According to PET-OMAD-S (machine-learned potential), orthorhombic Ag<sub>3</sub>Cu<sub>3</sub>Sn<sub>2</sub> in #25 (under biaxial strain of +1.5% in the (001) plane, other dimensions fixed) has an energy relative to the unstrained structure of 4.980 meV/atom and a mean biaxial stress (tension positive) of 3.168 GPa.

According to DFT (r2SCAN), monoclinic ordered Mg<sub>0.2</sub>Zn<sub>0.8</sub>O in #12 ((001) in-plane biaxial strain of -1%) has a mean atomic volume of 9.5 Å³ per atom.

At the DFT (PBEsol) level, rhombohedral bismuth ferrite in #160 shows a net magnetic moment μ of 0.64 μ_B/atom. In the lab, BiFeO3 (perovskite) shows a saturation moment per atom of 0.01 μB (in a saturating field, 5 K, weak ferromagnetism of canted antiferromagnet, epitaxial film, SQUID magnetometry).

According to DFT (PBE), cubic MnCoNiGe in #216 has a formation energy from the elements of -0.21 eV/atom.

According to DFT (PBEsol), A-type Y2O3 in P-3m1 (+1% biaxial strain in the (0001) plane, other dimensions held) has an electron band mass of 0.79 mₑ.

At the r²SCAN+SOC level, cubic RuGe in #221 shows a mean atomic volume of 13.7 Å³ per atom.

At the DFT (PBE) level, Ni4AgCuSn2 in R-3m shows a mean atomic volume of 14.2 Å³ per atom.

According to PBE+D3, LaBrCl2 in Pm (remark: doubtful) has a m<sub>h</sub>* (harmonic average over directions) of 1.192 mₑ.

At the PET-OMAD-S (machine-learned potential) level, In5P3As2 in Cm (-2.4% uniaxial strain along [010]) shows an energy relative to the unstrained structure of 3.806 meV/atom and a uniaxial stress (+ tensile, − compressive) of -1.940 GPa.

At the DFT (PBEsol) level, CoCuAl2 in P4/mmm (at 6 GPa) shows an average DOS within approximately ±0.2 eV of the Fermi level of 0.461 states/eV per atom, a Fermi velocity averaged over the Fermi surface of 4.755 10⁵ m/s and a spin polarization ratio near the Fermi energy of 5.36 %.

At the AM05 level, tetragonal WSi2 in I4/mmm shows an average DOS within approximately ±0.2 eV of the Fermi level of 0.084 states/eV per atom.

According to hybrid DFT (HSE06), Cd3Zn3SSe5 in P3m1 has a calculated band-gap energy of 1.90 eV.

At the GW (G0W0 from LDA) level, trigonal BAlN<sub>2</sub> in #156 shows a calculated E<sub>g</sub>^dir of 6.708 eV.

At the DFT (PBE) level, Sn in R-3m shows a mean atomic volume of 29.3 Å³ per atom. As measured, Sn (I41/amd) has a volume of 27.06 Å³/atom (298 K, diffraction).

According to PBE0, trigonal HfSi<sub>4</sub>C<sub>5</sub> in #156 has a calculated E<sub>g</sub>^dir of 2.426 eV.

At the optB88-vdW level, rhombohedral ZrNb<sub>5</sub>N<sub>6</sub> in #155 ((10-10) in-plane biaxial strain of +4.5%) (remark: doubtful: the average over energy may be far from the value at the Fermi level itself, and can even change the other way) shows an average DOS within approximately ±0.4 eV of the Fermi level of 0.295 states/eV per atom.